DFT results

PBEsol run on zinc-blende GaAs in F-43m, cubic, (001)-plane biaxial strain: -3% finished: volume = 21.9 Å³ per atom; vs measured: unstrained GaAs (F-43m): volume 22.59 Å³/atom (diffraction)
AM05 run on delafossite AgInO2 in R-3m, +2.4% biaxial strain in the (0001) plane finished: energy relative to the unstrained cell = 9.387 meV/atom, mean in-plane stress, positive in tension = 3.998 GPa